Sn4Ge4SeSTe6 (#6), +2% equibiaxial strain in (001) by PBE0 → theoretical E_g (direct) 1.173 eV
NiWO4 (#13), 2 GPa by PBEsol (remark: doubtful: the gap is so narrow that the bands may be inverted) → hole effective mass (harmonic mean over directions) 1.547 m₀
VBr2I (Ama2), spins up-down-up-down by LDA → net spin moment 0.00 μB per atom
TiCoC2 (P4/nmm) by PBEsol → formation energy -0.29 eV atom⁻¹
Zr2PtNiSi4 (Pm) by revTPSS → near-Fermi-level density of states (DOS, window half-width ≈ 0.4 eV) 0.510 states/eV per atom
In5Al3P4Sb4 (#160), +0.8% equibiaxial strain in (0001) by PBEsol → mean atomic volume 28.1 Å^3/atom
B6P2AsSb3 (P3m1) by HSE06 → average electron effective mass 0.37 m₀
SiS2 (Pa-3) by r²SCAN+D3(BJ) → ΔE (vs. C2/m phase) 292.8 meV atom⁻¹
Sn3GeO8 (Immm), -2.4% biaxial strain in the (001) plane by MACE-MPA-0 (machine-learned potential) → mean atomic volume 11.4 Å^3/atom
Pb2FeTaO6 (#25) by PBEsol (remark: not the ground state) → near-Fermi-level density of states (DOS, window half-width ≈ 0.2 eV) 0.307 states/eV per atom, electron spin polarization in an energy window around E_F -47.26 %, maximum atom-resolved spin moment 3.284 μB [expt.: Pb2FeTaO6 (alloy, R3m): ordered moment = 3.08 μB (for Fe, 10 K, neutron powder diffraction)]
Cu2GeTe3 (#44), under uniaxial strain of +1% in the [001] direction by r2SCAN → lattice parameter a 4.268 Å, b 12.62 Å, c 5.991 Å, ρ 5.998 g cm⁻³, average nearest-neighbour interatomic distance 2.568 Å, d_min(Ge–first shell) 2.616 Å [expt.: Cu2GeTe3 (Imm2): a = 4.212 Å (X-ray powder diffraction, on the paper's own axes); unstrained Cu2GeTe3 (phase not stated): density = 5.92 g/cm³]
FePt5 (C2/m), +2% biaxial strain in the (100) plane by PBEsol → net spin moment 0.75 μB per atom
Mg5PdIn (#123) by PBEsol → B_0 53 GPa
ordered Mg1.5Hg0.5Au (#123) by PET-OMat-S (machine-learned potential) → arithmetic mean of the Voigt and Reuss shear moduli 20.31 GPa, E_Hill 54.69 GPa, C11 80.66 GPa, C12 57.49 GPa, C13 54.03 GPa, C33 58.72 GPa
WPd12 (#204) by EAM (force field) → minimum optical phonon frequency ω_min at the Γ point (imaginary modes negative) 64.65 cm⁻¹
β-Pu2O3 by HSE06 (remark: doubtful: it relaxed to a cell whose proportions differ from the given one's by over 8%) → mean atomic volume 14.4 Å^3/atom [expt.: volume = 15.21 Å³/atom (diffraction)]